Computed values

BaSe3 in P-421m by r²SCAN+rVV10 → computed band gap E_g 1.32 eV [observed: band gap 1.6 eV (powder, optical absorption edge)]
ilmenite SnCdO3 by r2SCAN → rigidity modulus 49 GPa, E 134 GPa
Ti2CrO6 in I41/amd, No. 141 by r2SCAN → V/N 11.1 Å³ per atom
Pt4In3Ge4 in R-3m by LDA → V/N 18.6 Å³ per atom
FeB2 in Pnma, No. 62 by r2SCAN → V/N 7.1 Å³ per atom [observed: FeB2 (P6/mmm): volume 8.12 Å³/atom (diffraction)]
TaHf4N4H(101) in I4/m, No. 87 by PBEsol → electron work function 3.44 eV
Cu3Ac2Sr4Ba6O6N6 in Immm, No. 71 by r2SCAN → V/N 20.0 Å³ per atom
MgGeN2 in I-42d, No. 122 by HSE06 → computed E_g^dir 3.96 eV, computed energy gap including spin-orbit interaction 3.96 eV [observed: MgGeN2 (Pna21): band gap 4.28 eV (film, optical transmittance)]
Hg2Ta3C2 in R-3m, No. 166 by PBEsol → V/N 14.8 Å³ per atom
YPdPt2 in P4/mmm by LDA → rigidity modulus 79 GPa, E 208 GPa
Al7ZnRu5(114) in P-1, No. 2 by r2SCAN → surface formation energy 1.88 J/m2
Ga2S3 in Cmc21, No. 36 by r2SCAN → r2SCAN electronic dielectric constant 5.48 [observed: Ga2S3 (γ, F-43m): electronic permittivity 5.8 (298 K, infrared reflectivity)]
Al4Ga2O9 in P3c1, No. 158 by HSE06 → heat of formation -2.74 eV per atom
As23Te2S24Br23(101) in P1, No. 1 by r²SCAN+rVV10 → surface formation energy 0.19 J/m2
CaTeO4 in P2/c, No. 13 by r2SCAN → bulk modulus K 109 GPa
Bi4Sb2Te3 in P-3m1, No. 164 by HSE06 → computed band gap E_g 0.00 eV